Simulation summary

SevenNet-l3i5 (machine-learned potential) gives Ag2 As1 Bi1 S6 Sn1 [P312] a formation energy of -0.2 eV per atom. LDA predicts that N2 Na5 Ni1 S1 [P4/mmm] (remark: doubtful: it includes the strain energy of another functional's geometry) has a formation energy of -0.3 eV per atom. PBE predicts that Cd1 Pb1 Se1 Te1 [R3m] has a formation energy of -0.4 eV per atom. rSCAN predicts that CuAlO2 (copper aluminum dioxide) [P4mm] (remark: doubtful: it includes the strain energy of another functional's geometry) has a formation energy of -1.5 eV per atom. As measured, ScSb (Fm-3m) has a formation enthalpy of -224 kJ/mol (298 K, direct synthesis calorimetry). PBE predicts that ScSb (scandium monoantimonide) [P63/mmc] has a formation energy of -0.7 eV per atom. r²SCAN predicts that Ca1 O2 Zn1 [P-6m2] has a formation energy of -2.2 eV per atom. r²SCAN predicts that Hf1 Mo1 Se8 Ta2 [P3m1] (remark: doubtful: it includes the strain energy of another functional's geometry) has a formation energy of -0.9 eV per atom. PBE gives N3 V2 Zr1 [I4/mmm] a formation energy of -1.2 eV per atom. SCAN gives ordered Sn0.25Si0.75 [C2] (remark: doubtful: it includes the strain energy of another functional's geometry) a formation energy of 0.3 eV per atom. r²SCAN gives CdCuSSe [R3m] (remark: doubtful: it includes the strain energy of another functional's geometry) a formation energy of -0.3 eV per atom. rev-vdW-DF2 gives C1 N1 Nb1 Ti1 [P4/mmm] a formation energy of -1.3 eV per atom. LDA predicts that O4 Se2 Ti3 [C2] (remark: doubtful: it includes the strain energy of another functional's geometry) has a formation energy of -2.4 eV per atom. r²SCAN gives cubic perovskite cadmium zirconate a formation energy of -2.4 eV per atom. PW91 predicts that TaNbO5 [Pmc21] has a formation energy of -2.8 eV per atom. PBEsol gives Ta3NbS10 [Pmm2] (remark: doubtful: it includes the strain energy of another functional's geometry) a formation energy of -0.7 eV per atom. Experimentally, YAlO3 (perovskite, Pnma) has a formation enthalpy of -1813.4 kJ/mol (298 K). SevenNet-0 (machine-learned potential) predicts that cubic perovskite yttrium monoaluminate has a formation energy of -3.2 eV per atom. PBE predicts that Na6CS [P-6m2] (remark: doubtful: it includes the strain energy of another functional's geometry) has a formation energy of 0.1 eV per atom. PBE gives TaVO5 [Cmmm] a formation energy of -2.4 eV per atom. PET-OMat-S (machine-learned potential) predicts that B1 Ca3 N3 [P4/mmm] has a formation energy of -1.1 eV per atom. PBE predicts that HfSn3Se8 [Pm-3m] (remark: doubtful: it includes the strain energy of another functional's geometry) has a formation energy of -0.3 eV per atom. LDA gives PbSrTi2O6 [P4mm] (remark: doubtful: it includes the strain energy of another functional's geometry) a formation energy of -3.1 eV per atom. LDA gives Mo1 Se3 Te1 Zr1 [P3m1] (remark: doubtful: it includes the strain energy of another functional's geometry) a formation energy of -0.8 eV per atom. PET-OMat-S (machine-learned potential) gives Al1 In1 P1 Sb1 [R3m] a formation energy of -0.2 eV per atom. SCAN predicts that Nb1 Ti2 [P-3m1] (remark: doubtful: it includes the strain energy of another functional's geometry) has a formation energy of 0.1 eV per atom.